Calculated properties

Within vdW-DF-cx, Ba₆Mg₆As₅PH₆ (P31m) (remark: doubtful: it includes the strain energy of another functional's geometry) is found to have an excess enthalpy over a mechanical mixture of P3m1 BaMgAsH and P3m1 BaMgPH of 0.470 meV atom⁻¹.
The (001) surface of Nb10Mo (C2/m) (6.2 Å film) was studied in r2SCAN+SOC, where its calculated VBM–CBM gap equals 0.00 eV.
Within r²SCAN, a (11-20) slab of sodium samarium telluride (NaSmTe₂) (R-3m) (t_film = 4.5 Å) is found to have a valence band maximum below the vacuum level of 5.39 eV.
Within HSE, a Zn_Mn center (4-fold site) in manganese nickel sulfide (Mn₅NiS₈) (I-4m2) (substituted fraction x = 1/10) (remark: doubtful: it includes the strain energy of another functional's geometry) is found to have a substitution energy of -0.17 eV.
An As_Ge center (site 9 of 11) in tin germanide (SnGe₁₁) (P1) (substituted fraction x = 1/33) was studied in GGA-PBEsol, where its near-Fermi-level density of states (DOS, window half-width ≈ 0.4 eV) equals 0.160 states/eV per atom.
Within GGA-PBEsol, Pt5Ni7 (C2/m) is found to have a K0 of 247 GPa.
Ni substituting for Pd in HfPdCu (P4/nmm) (1 in 8) was studied in r²SCAN, where its lattice parameter along the a axis equals 3.376 angstrom, its unit-cell parameter c equals 8.314 angstrom, its average distance from the dopant site to its 10 nearest neighbors equals 2.763 angstrom and its relative change in volume per atom equals -1.138 %.
Within GGA-PBEsol, the intermetallic Mn₃Pd₇(1 0 0) surface (C2/m) (t_film = 20.3 Å) (remark: not the ground state) is found to have a total magnetic moment per atom of 1.36 μB/atom.
the intermetallic Ta₂NbGa₂(1 0 0) surface (P4/mbm) (t_film = 6.8 Å) was studied in LDA (remark: doubtful: it includes the strain energy of another functional's geometry), where its specific surface energy equals 2.96 J m-2.
A V_O⁰ center (2-fold site) in glaserite-type Cs₃NaMo₂O₈ (28 atoms per supercell) was studied in DD-RSH-CAM (remark: doubtful), where its calculated largest gap near EF equals 4.653 eV.
Within DSH, gallium aluminum phosphide (Ga₅Al₃P₈) (Pm) is found to have a calculated largest gap near EF of 2.362 eV and a calculated E_gap (HOMO-LUMO) of 2.362 eV.
A Bi_Ti center in Mg₂TiO₄ (magnesium orthotitanate) (Pbam) (substituted fraction x = 1/4) was studied in HSE (remark: doubtful: it includes the strain energy of another functional's geometry), where its substitution energy equals 8.51 eV.
Within r²SCAN, triclinic copper tungstate (remark: not the ground state) is found to have a lattice parameter along the a axis of 4.719 angstrom, a lattice constant b of 4.872 angstrom, a unit-cell parameter c of 5.872 angstrom, a density ρ of 7.746 g/cc, a ⟨dNN⟩ of 1.849 angstrom and a smallest interatomic separation of 1.772 angstrom. As measured, it has a = 4.709, b = 5.845, c = 4.884 Å (triclinic cuproscheelite, powder x-ray diffraction, on the paper's own axes) and a density of 7.5 g/cm³ (298 K).
A V_Ni⁰ center (13-fold site) in nickel arsenide (Ni₅As₂) (C2/c) (28-atom cell, Ni-rich growth conditions) was studied in HSE (remark: doubtful: it includes the strain energy of another functional's geometry), where its defect formation enthalpy ΔHf equals 0.54 eV.
the intermetallic Y₂NiZn(1 1 0) surface (Fm-3m) (t_film = 12.1 Å) was studied in LDA (remark: doubtful: it includes the strain energy of another functional's geometry), where its specific surface energy equals 1.41 J m-2.
An Ag_In center in intermetallic AuCu₄In (F-43m) (substituted fraction x = 1/4) was studied in WC, where its near-Fermi-level density of states (DOS, window half-width ≈ 0.4 eV) equals 0.330 states/eV per atom.
A15 V₃Ge (Pm-3n) was studied in r²SCAN, where its near-Fermi-level density of states (DOS, window half-width ≈ 0.4 eV) equals 1.199 states/eV per atom.
Within r²SCAN, the intermetallic Pd₂InGa(1 1 0) surface (P4/mmm) (t_film = 8.7 Å) is found to have a ⟨dNN⟩ of 2.624 angstrom, a film thickness measured between the outermost atomic centers of 6.921 angstrom and a smallest interatomic separation of 2.509 angstrom.
A neutral Pd vacancy in SrZrPd2 (P4/mmm) (32-atom cell, from the pure elements) was studied in SevenNet-l3i5 (machine-learned potential), where its defect formation enthalpy ΔHf equals 1.76 eV.
Within r²SCAN, an As_Pt center in L10 NiPt (substituted fraction x = 1/16) is found to have a lattice parameter along the a axis of 2.698 angstrom, a unit-cell parameter c of 3.611 angstrom, an average distance from the dopant site to its 12 nearest neighbors of 2.641 angstrom and a relative change in volume per atom of 0.200 %.
Within rev-vdW-DF2, the intermetallic TaPd₂(0 1 0) surface (Immm) (t_film = 5.8 Å) is found to have an E_vac − EF of 4.61 eV.
A Pt_Ni center (site 1 of 2) in intermetallic FePdNi₆ (P-6m2) (substituted fraction x = 1/18) was studied in optB88-vdW (remark: doubtful: it includes the strain energy of another functional's geometry), where its substitution energy equals -0.19 eV.
yttrium scandium telluride (YScTe) (P4/nmm) was studied in r²SCAN, where its near-Fermi-level density of states (DOS, window half-width ≈ 0.4 eV) equals 0.790 states/eV per atom.
Within sX-LDA, the B₂PSb(11-20) surface (R3m) (t_film = 6.9 Å) is found to have a calculated minimum direct band gap of 1.113 eV.